HSE06 predicts that LaZnAl (space group Imm2) (+1% biaxial strain in the (001) plane) has a density of states within about 0.2 eV of the Fermi level of 0.330 states/eV per atom, an energy relative to the unstrained cell of 1.655 meV/atom and a mean in-plane stress, positive in tension of 1.182 GPa. PBEsol predicts that Pb$_{3}$CdSe$_{3}$Te (space group R3m) has an electron effective mass of 0.18 electron masses. B1WC gives Ga$_{2}$SnTe (space group I$\bar{4}$2d) a volume of 29 Å³ per atom. r2SCAN predicts that HfNbC2 (space group R-3m) (+1% biaxial strain in the (11-20) plane) has a volume of 12 Å³ per atom. PBEsol predicts that Ga$_{3}$AlAsBi$_{3}$ (space group Pmm2) (remark: without LO-TO splitting) has a highest zone-center phonon of 306 cm⁻¹. HSE06 gives ScCu4Al (space group F-43m) a Poisson's ratio (Hill average) of 0.274, a longitudinal speed of sound in a polycrystal of 5.597 km/s, a transverse speed of sound in a polycrystal of 3.121 km/s and an elastic Debye temperature of 428.8 K. QSGW predicts that rutile SnO2 (space group P42/mnm) has a computed band gap of 3.9 eV. In the lab, it shows a band gap of 3.7 eV (rutile, 0 K). LDA predicts that MgPbSi$_{2}$Sb$_{4}$ (space group I$\bar{4}$) (remark: doubtful: it relaxed to a cell whose proportions differ from the given one's by over 8%) has a density of states within about 0.2 eV of the Fermi level of 0.203 states/eV per atom. HSE06+BSE gives Ag₂BeI₄ (space group I-42m, #121) a refractive index at 589 nm with excitons of 2.287. PET-MAD-S 1.6 (machine-learned potential) gives WAu$_{2}$Ag (space group P4/mmm) a volume of 17 Å³ per atom. SevenNet-0 (machine-learned potential) predicts that KZrO$_{3}$ (space group C2/m) has a volume of 15 Å³ per atom. PBEsol+D3(BJ) gives Li$_{2}$AlH$_{5}$ (space group P4/mmm) a hole mass (harmonic mean over directions) of 0.650 m_e. HSE06 predicts that PbAg₂BeS₄ (space group I-4, #82) has an electron effective mass of 0.18 electron masses. PET-MAD-S 1.6 (machine-learned potential) predicts that Au$_{2}$ZnSnS$_{3}$Te (space group Cm) has a volume of 25 Å³ per atom. r²SCAN+rVV10 predicts that AgCu2Al (space group I4/mmm) has a density of states within about 0.2 eV of the Fermi level of 0.292 states/eV per atom and a mean Fermi velocity of 11.04 10⁵ m/s. HISS gives HfNi$_{3}$ (space group Pm$\bar{3}$m) a density of states within about 0.2 eV of the Fermi level of 0.134 states/eV per atom, a shear modulus (Hill average) of 96.84 GPa, a Young's modulus (Hill average) of 250.6 GPa, an elastic constant C11 of 323.9 GPa, an elastic constant C12 of 142.0 GPa and an elastic constant C44 of 101.0 GPa. PET-MAD-S 1.6 (machine-learned potential) gives Sc2TiN2 (space group R-3m) an elastic constant C44 of 30.91 GPa and a Poisson's ratio (Hill average) of 0.277. r²SCAN+D3(BJ)-ATM gives niobium pentoxide (space group P2$_{1}$/m) a volume of 13 Å³ per atom. Experimentally, Nb2O5 (C2/c) has a volume of 11.91 Å³/atom (diffraction). HSEsol predicts that Ta2AuAl (space group P4/mmm) has an elastic Debye temperature of 313.3 K. PET-OMat-S (machine-learned potential) gives Nb$_{2}$Cr$_{3}$Mo (space group R$\bar{3}$m) a volume of 15 Å³ per atom. r²SCAN+D3(BJ) gives PtSSe (space group P$\bar{3}$m1) a volume of 20 Å³ per atom. r2SCAN gives Na$_{2}$CsNbO$_{4}$ (space group I$\bar{4}$2m) (-3% biaxial strain in the (001) plane) a lowest optical phonon at the zone centre (negative if imaginary) of 89.86 cm⁻¹, a mean electronic relative permittivity of 2.861, a long-wavelength refractive index (mean over directions) of 1.692 and a birefringence (extraordinary less ordinary index) of 0.008. r2SCAN gives La$_{2}$CuSiAl$_{6}$ (space group P4mm) (remark: doubtful) a density of states within about 0.2 eV of the Fermi level of 0.483 states/eV per atom. HSE06 gives CsKAsH (space group P3m1) a lowest optical phonon at the zone centre (negative if imaginary) of 42.61 cm⁻¹. r²SCAN+D3(BJ)-ATM predicts that VTiSiC$_{3}$ (space group P3m1) (at 3 GPa) has a volume of 11 Å³ per atom. r²SCAN+rVV10 predicts that Sc$_{3}$AlN$_{4}$ (space group Cmmm) has a volume of 11 Å³ per atom. HSE06 predicts that CuNiGe3O8 (space group Cm) has a largest spin moment on one atom of 1.741 μB. DD-r²SCANH gives Na3InI2Cl4 (space group P-1) (+3% biaxial strain in the (001) plane) a computed band gap of 4.7 eV. Stillinger-Weber (force field) gives HgZn$_{2}$CdSSe$_{3}$ (space group Cm) (+0.75% biaxial strain in the (001) plane) a volume of 25 Å³ per atom. r²SCAN+rVV10 gives CrAuSe$_{4}$ (space group P2/m) (remark: doubtful: the gap is so narrow that the bands may be crossed or inverted) a computed band gap of 0.1 eV. HSE06 predicts that Mo$_{4}$S$_{7}$Te (space group R3m) (remark: without LO-TO splitting) has a highest zone-center phonon of 461 cm⁻¹. MACE-MPA-0 (machine-learned potential) gives Pb$_{2}$GeSn (space group Pmm2) (at 3 GPa) (remark: without LO-TO splitting) a highest zone-center phonon of 209 cm⁻¹.